Calculated properties

We ran PET-OMAD-S (machine-learned potential) on In4P3As (R3m) and found that its bulk modulus is 62 GPa.

We ran DFT-PBEsol on TiGa2 (P6/mmm) (remark: doubtful) and found that its net moment is 0.09 μB per atom.

When AlCu (P4/mmm) is calculated with r²SCAN+SOC (remark: doubtful), the mean Fermi velocity is 8.895 10⁵ m/s.

We ran EAM (force field) on CoTiAl3 (P3m1) (remark: without LO-TO splitting) and found that its top optical phonon is 301 cm⁻¹.

We ran PBE+D3(BJ) on AlBNP (R3m) ([1-100]–[0001] shear strain: +1.5%) and found that its calculated band gap is 0.70 eV.

When ScInN2 (P4/nmm) is calculated with DFT-PBEsol, the elastic Debye temperature is 624.8 K.

When NaYSe2 (R-3m) (-2.4% biaxial strain in the (0001) plane, other dimensions held) is calculated with DFT-PBEsol, the mean distance to the nearest neighbour is 2.846 Å, the shortest distance from Se to its first shell of neighbours is 2.815 Å and the longest distance from Se to its first shell of neighbours is 2.940 Å.

We ran DFT-PBEsol on PdAgSn2 (P-3m1) (remark: without LO-TO splitting) and found that its top optical phonon is 193 cm⁻¹.

When NbVB (P3m1) (at the lattice parameters of NbVC) is calculated with DFT-r2SCAN, the density of states within about 0.2 eV of the Fermi level is 0.617 states/eV per atom, the mean Fermi velocity is 3.890 10⁵ m/s, the Drude plasma energy (mean over directions) is 4.715 eV, the Drude plasma energy (in the basal plane) is 5.186 eV, the Drude plasma energy (along c) is 3.593 eV and the resistivity times mean free path, ρλ (mean over directions) is 9.446 10⁻¹⁶ Ω m².

We ran DFT-PBEsol on rock-salt barium monoselenide (biaxially strained by -0.75% in the (001) plane) and found that its density is 5.162 g/cm³, its mean distance to the nearest neighbour is 3.254 Å, its shortest distance from Se to its first shell of neighbours is 3.254 Å, its longest distance from Se to its first shell of neighbours is 3.286 Å and its strain normal to the (001) plane is 0.211 %. Experimentally, unstrained BaSe (B1, Fm-3m) has a density of 5.02 g/cm³.

We ran DFT-PBEsol on K3AgBr4 (Pm-3m) and found that its shear modulus (Hill average) is 9.05 GPa, its Young's modulus (Hill average) is 23.68 GPa, its highest zone-centre vibration of the computed cell is 158.8 cm⁻¹, its Poisson's ratio (Hill average) is 0.309, its longitudinal speed of sound in a polycrystal is 3.010 km/s and its transverse speed of sound in a polycrystal is 1.584 km/s.

We ran DFT-r2SCAN on Cs2SiF6 (Fm-3m) and found that its volume is 19.4 Å³ per atom. As measured, it has a volume of 19.52 Å³/atom (diffraction).

When rock-salt hafnium(III) nitride is calculated with DFT-PBEsol (remark: doubtful), the electron-phonon coupling constant λ is 0.727.

When half-Heusler MgNiSb is calculated with DFT-PBEsol, the volume is 18.1 Å³ per atom.

We ran DFT (LDA) on Al3P2As (P3m1) and found that its mean electron mass is 0.32 electron masses.

When CsCl-type MgPd (Pm-3m) (biaxially strained by +2% in the (001) plane) is calculated with DFT (LDA) (remark: doubtful), the mean Fermi velocity is 7.333 10⁵ m/s.

We ran DFT-r2SCAN on potassium bromoplatinite (P4/mmm) (biaxially strained by -2% in the (001) plane) (remark: doubtful) and found that its hole mass (harmonic mean over directions) is 3.396 m_e.

We ran DFT-PBEsol on Nb2BAs (P63/mmc) and found that its volume is 14.5 Å³ per atom.

When MgZn3Te4 (I-42m) is calculated with DFT-PBEsol, the lattice constant a is 6.166 Å, the lattice constant c is 12.31 Å, the density is 5.184 g/cm³ and the mean distance to the nearest neighbour is 2.649 Å.

We ran DFT-PBEsol on L12 PdAu3 (Pm-3m) and found that its bulk modulus is 182 GPa.

We ran DFT-PBEsol on alpha-wolfram and found that its elastic constant C44 is 152.2 GPa, its Poisson's ratio (Hill average) is 0.293, its longitudinal speed of sound in a polycrystal is 5.256 km/s, its transverse speed of sound in a polycrystal is 2.845 km/s and its elastic Debye temperature is 377.5 K. When it is measured, the C44 is 151 GPa (bcc, single crystal, 298 K), the Poisson's ratio is 0.28 (wire), the longitudinal speed of sound is 5410 m/s, the transverse speed of sound is 2.89 km/s (ultrasonic) and the Debye temperature is 310 K (3-layer polytype, calorimetric, fitted where Cm = half of 3R).

We ran DFT-PBEsol on RuMo (P-6m2) and found that its bulk modulus is 304 GPa.

When YGa2 (P6/mmm) (+3.6% biaxial strain in the (0001) plane) is calculated with AM05, the volume is 19.9 Å³ per atom. As measured, unstrained YGa2 (P6/mmm) has a volume of 21.10 Å³/atom (diffraction).

When Hf2ZrC3 (I4/mmm) is calculated with optB88-vdW, the energy of formation is -1.11 eV per atom.

When sphalerite-type cadmium(II) selenide is calculated with PBE+D3, the volume is 28.3 Å³ per atom. In the lab, CdSe (P63mc) shows a volume of 28.05 Å³/atom (diffraction).

We ran DFT-PBE on TiW2CN2 (P-6m2) and found that its energy of formation is -0.76 eV per atom.

We ran DFT (LDA) on AuAgLi2 (Fm-3m) and found that its volume is 14.1 Å³ per atom.

We ran SevenNet-0 (machine-learned potential) on rock-salt SnAs (Fm-3m) (+1% uniaxial strain along [001]) and found that its energy relative to the unstrained cell is 0.949 meV/atom and its uniaxial stress, positive in tension is 1.214 GPa.

We ran DFT-PBEsol on zinc-blende copper monobromide and found that its Poisson's ratio (Hill average) is 0.394, its longitudinal speed of sound in a polycrystal is 3.620 km/s, its transverse speed of sound in a polycrystal is 1.515 km/s and its elastic Debye temperature is 182.6 K. Measurements on CuBr (F-43m) find a longitudinal speed of sound of 3.33 km/s (single crystal, low temperature, resonant Brillouin scattering) and a Debye temperature of 163 K (from elastic constants, from the elastic constants measured by Hanson et al.).

When hcp elemental magnesium is calculated with DFT-PBEsol, the density of states within about 0.2 eV of the Fermi level is 0.428 states/eV per atom, the Drude plasma energy (mean over directions) is 7.734 eV, the Drude plasma energy (in the basal plane) is 7.564 eV, the Drude plasma energy (along c) is 8.064 eV, the resistivity times mean free path, ρλ (mean over directions) is 9.491 10⁻¹⁶ Ω m² and the resistivity times mean free path, ρλ (in the basal plane) is 9.757 10⁻¹⁶ Ω m².

We ran LDA (VWN) on BaAlGeH (P3m1) and found that its mean electron mass is 0.25 electron masses.

We ran DFT (LDA) on BeZnS2 (P3m1) (+1% uniaxial strain along [0001]) and found that its volume is 16.3 Å³ per atom.